DFT results

| compound | symmetry | system | theory | remark | volume per atom [A^3/atom] | experiment |
|---|---|---|---|---|---|---|
| La2CoNiCu2Si4 | P4mm | - | PET-OMat-S (machine-learned potential) | - | 16.6 | - |
| NaGaCr₂O₈ | No. 12 | +2.4% biaxial strain in the (100) plane | DFT-PBEsol | - | 13.7 | - |
| C22H10Cl4N2 | P-1 | at 6 GPa | rVV10 | - | 9.8 | C22H10Cl4N2 (P-1) at ambient pressure: volume 12.57 Å³/atom (174 K, diffraction) |
| CuBiO2 | P63/mmc | - | DFT (r2SCAN) | - | 17.3 | - |
| ordered Mg₀.₅Cd₀.₅Se | No. 12 | - | DFT-PBEsol | - | 21.4 | - |
| Zr₂V₂B₃ | No. 12 | +1% biaxial strain in the (010) plane | DFT (r2SCAN) | - | 13.9 | - |
| CClN | No. 59 | - | rVV10 | - | 18.9 | volume 21.63 Å³/atom (diffraction) |
| TiMnRhGe | No. 216 | - | DFT (LDA) | - | 12.6 | - |
| ScPd2Ga4 | R-3m | -1% uniaxial strain along [11-20] | PET-OMAD-S (machine-learned potential) | - | 16.3 | - |
| ScSe3 | Cmcm | -1.2% uniaxial strain along [010] | r2SCAN+D3(BJ) | - | 20.7 | - |
| BaFe₄O₇ | No. 176 | - | rigid-ion Morse (force field) | not the ground state | 13.0 | volume 13.27 Å³/atom (diffraction) |
| Ge₂SnSi₃C₆ | No. 1 | - | SOGGA | - | 12.0 | - |
| InGeSb | R3m | - | DFT-PBEsol | - | 26.0 | - |
| TiGeO₄ | No. 115 | - | DFT (r2SCAN) | - | 9.9 | - |
| BiAlCl₆ | No. 148 | - | DFT (r2SCAN) | - | 24.5 | BiAlCl6 (P21/c): volume 29.79 Å³/atom (diffraction) |
| MoNi2Cu | P4/mmm | - | DFT-PBEsol | - | 11.8 | - |